{"formula": "Ni3Au3Sn2", "sg": "Amm2", "xc": "DFT-PBEsol", "density [g/cm³]": 13.10, "mean distance to the nearest neighbour [Å]": 2.624, "lattice constant a [Å]": 4.148, "lattice constant b [Å]": 5.589, "lattice constant c [Å]": 10.99, "mean distance from the Ni site to its first shell of neighbours [Å]": 2.628}
{"formula": "AuMn", "sg": "Pm-3m", "case": "on the lattice of VMn", "xc": "DFT-PBEsol", "largest spin moment on one atom [μB]": 2.904, "expt.": "unstrained AuMn (phase not stated): ordered moment = 4.6 μB (for Mn, neutron diffraction)"}
{"formula": "Ga2AlP3", "sg": "Cm", "case": "Cm order with 44% unlike pairs", "xc": "SCAN", "remark": "doubtful: it includes the strain energy of another functional's geometry", "energy relative to the Cm order with 39% unlike pairs [meV/atom]": 0.021}
{"formula": "molybdenum mononitride (MoN)", "sg": "I4/mmm", "xc": "PBE+D3(BJ)", "volume [Å³ per atom]": 11.4, "expt.": "MoN (P63mc): volume = 10.01 Å³/atom (diffraction)"}
{"formula": "AgAl3", "sg": "Pm-3m", "xc": "DFT-PBE", "calculated band gap [eV]": 0.00}
{"formula": "AgTlGe2O6", "sg": "R-3", "xc": "SCAN", "mean electron effective mass [electron masses]": 0.30}
{"formula": "V3S2Se4", "case": "2D form", "xc": "DFT (LDA)", "net magnetic moment [μB per atom]": 0.13}
{"formula": "Ta2MoReS8", "sg": "Cm", "case": "-1.2% biaxial strain in the (100) plane", "xc": "DFT-PBEsol", "calculated band gap [eV]": 0.00}
{"formula": "InGa3Se2S2", "sg": "P3m1", "xc": "PET-OMAD-S+D3(BJ) (machine-learned potential)", "formation energy [eV per atom]": -0.56}
{"formula": "WRuN", "sg": "P4/nmm", "case": "+1.2% uniaxial strain along [100]", "xc": "DFT-PBEsol", "density of states within about 0.2 eV of the Fermi level [states/eV per atom]": 0.693, "energy relative to the unstrained cell [meV/atom]": 2.563, "uniaxial stress, positive in tension [GPa]": 5.927}
{"formula": "anatase titania", "case": "+2% biaxial strain in the (001) plane, other dimensions held", "xc": "PBEsol+D3(BJ)", "static dielectric constant": 92.4, "expt.": "unstrained TiO2 (anatase, I41/amd): static permittivity = 31 (average over directions)"}
{"formula": "Li2ReMoO6", "sg": "R-3", "xc": "MACE-MPA-0 (machine-learned potential)", "elastic constant C44 [GPa]": 82.76}
{"formula": "Bi2Te3", "sg": "R-3m", "case": "+0.8% biaxial strain in the (0001) plane", "xc": "PET-OMAD-S+D3(BJ) (machine-learned potential)", "energy relative to the unstrained cell [meV/atom]": 0.494, "mean in-plane stress, positive in tension [GPa]": 0.289}
{"formula": "Mg2SnSiN4", "sg": "C2", "case": "+2.4% biaxial strain in the (001) plane", "xc": "PBE0@PBE", "calculated smallest direct gap [eV]": 3.905}
{"formula": "Mn2Fe3Pt4Ni3", "sg": "Amm2", "case": "+3% uniaxial strain along [001]", "xc": "DFT-PBE", "density of states within about 0.4 eV of the Fermi level [states/eV per atom]": 1.017, "spin polarisation near the Fermi level [%]": -32.11, "largest spin moment on one atom [μB]": 3.388, "energy relative to the unstrained cell [meV/atom]": 6.680, "uniaxial stress, positive in tension [GPa]": 5.033}
{"formula": "CsI", "sg": "Fm-3m", "xc": "DFT-PBEsol", "remark": "without LO-TO splitting", "highest zone-center phonon frequency [cm⁻¹]": 62, "expt.": "CsI (Pm-3m): highest zone-centre phonon = 63.71 cm⁻¹ (measured phonon dispersion)"}
{"formula": "Ga2CO", "sg": "P3m1", "case": "at 5 GPa", "xc": "DFT-PBE", "lattice constant a [Å]": 3.304, "lattice constant c [Å]": 5.232, "density [g/cm³]": 5.621, "mean distance to the nearest neighbour [Å]": 1.970, "shortest distance from Ga to its first shell of neighbours [Å]": 1.938, "longest distance from Ga to its first shell of neighbours [Å]": 2.114}
{"formula": "NiO", "sg": "Fm-3m", "xc": "DFT-r2SCAN", "remark": "doubtful", "density of states within about 0.2 eV of the Fermi level [states/eV per atom]": 0.880, "mean Fermi velocity [10⁵ m/s]": 4.248}
{"formula": "ScGa3O6", "sg": "Cm", "case": "+3% biaxial strain in the (001) plane, other dimensions held", "xc": "GFN1-xTB (tight binding)", "energy relative to the unstrained cell [meV/atom]": 15.68, "mean in-plane stress, positive in tension [GPa]": 7.316}
{"formula": "niobium(IV) chloride (NbCl4)", "sg": "C2/m", "case": "at 2 GPa", "xc": "optB88-vdW", "volume [Å³ per atom]": 22.7, "expt.": "NbCl4 (C2/m) at ambient pressure: volume = 24.57 Å³/atom (diffraction)"}
{"formula": "V3NO7", "sg": "R3m", "xc": "PBE+U", "volume [Å³ per atom]": 12.8}
{"formula": "TiMoCoAl5", "sg": "P4/mmm", "case": "+1.5% uniaxial strain along [100]", "xc": "DFT-r2SCAN", "density of states within about 0.2 eV of the Fermi level [states/eV per atom]": 0.611}
{"formula": "AuTlAsCl", "sg": "P3m1", "case": "at 1 GPa", "xc": "rev-vdW-DF2", "remark": "doubtful", "mean Fermi velocity [10⁵ m/s]": 3.194}
{"formula": "BaEu2MoO6", "sg": "Fm-3m", "xc": "PBE+U", "net magnetic moment [μB per atom]": 1.40}
{"formula": "CaPbGe2O6", "sg": "P4/mmm", "xc": "DFT-PBEsol", "calculated smallest direct gap [eV]": 0.457}
{"formula": "bismuth monophosphide (BiP)", "sg": "F-43m", "xc": "LDA (VWN)", "calculated band gap [eV]": 0.00}
{"formula": "YSi", "sg": "Fm-3m", "xc": "SevenNet-0 (machine-learned potential)", "volume [Å³ per atom]": 24.8}
{"formula": "GeSb2Se4", "case": "sheet, -2% uniaxial strain in its plane, at right angles to a shortest lattice vector", "xc": "HSEsol", "remark": "doubtful: the step to a band edge, which was taken from another method's bands, may not hold here", "ionization potential [eV]": 5.01}
{"formula": "PrFe2Ge2", "sg": "I4/mmm", "xc": "DFT-PBEsol", "remark": "doubtful", "density of states within about 0.2 eV of the Fermi level [states/eV per atom]": 1.412, "spin polarisation near the Fermi level [%]": 60.90, "largest spin moment on one atom [μB]": 1.881}
{"formula": "cubic strontium titanium oxide", "sg": "Pm-3m", "case": "+2% biaxial strain in the (001) plane", "xc": "DFT (LDA)", "remark": "without LO-TO splitting", "highest zone-center phonon frequency [cm⁻¹]": 562, "expt.": "unstrained SrTiO3 (cubic perovskite, Pm-3m): highest zone-centre phonon = 546.1 cm⁻¹ (single crystal, 300 K, FTIR reflectivity)"}
{"formula": "trigonal tellurium", "sg": "P3_121", "xc": "PBE+D3(BJ)", "bulk modulus [GPa]": 36, "expt.": "bulk modulus = 23 GPa (298 K)"}
{"formula": "AgCrSeTe", "sg": "R3m", "xc": "DFT-r2SCAN", "density of states within about 0.2 eV of the Fermi level [states/eV per atom]": 0.428, "mean Fermi velocity [10⁵ m/s]": 4.018, "spin polarisation near the Fermi level [%]": 91.50, "largest spin moment on one atom [μB]": 3.434}